PBE run on KO3Cl [R3m, No. 160] (remark: doubtful; without LO-TO splitting) finished: top optical phonon = 878 cm⁻¹ [experimental value: KO3Cl (P21/m): highest zone-centre phonon = 982 cm⁻¹ (Raman)]
MACE-MPA-0 (machine-learned potential) run on LiAgSb2O6 [R32, No. 155] (remark: without LO-TO splitting) finished: top optical phonon = 697 cm⁻¹
PET-OMat-S (machine-learned potential) run on anatase TiO2, +2% (001) biaxial strain, out-of-plane dimension fixed (remark: without LO-TO splitting) finished: top optical phonon = 555 cm⁻¹ [experimental value: unstrained TiO2 (anatase, I41/amd): highest zone-centre phonon = 639 cm⁻¹ (powder, Raman)]
PBE run on Zn2STe [P-4m2, No. 115], (110) biaxial strain, ε = -2.25% (remark: without LO-TO splitting) finished: top optical phonon = 254 cm⁻¹
PET-MAD-S 1.6 (machine-learned potential) run on W2MoGe3Si3 [I4mm, No. 107] (remark: without LO-TO splitting) finished: top optical phonon = 424 cm⁻¹
PBEsol+D3(BJ) run on Cd2AsI [P3m1, No. 156] (remark: without LO-TO splitting) finished: top optical phonon = 225 cm⁻¹
PET-MAD-S 1.6 (machine-learned potential) run on Sr2TlAsI2 [P-6m2, No. 187], (0001) biaxial strain, ε = +0.75% (remark: without LO-TO splitting) finished: top optical phonon = 164 cm⁻¹
PET-OMat-S (machine-learned potential) run on TiMoRe2 [Fm-3m, No. 225] (remark: without LO-TO splitting) finished: top optical phonon = 276 cm⁻¹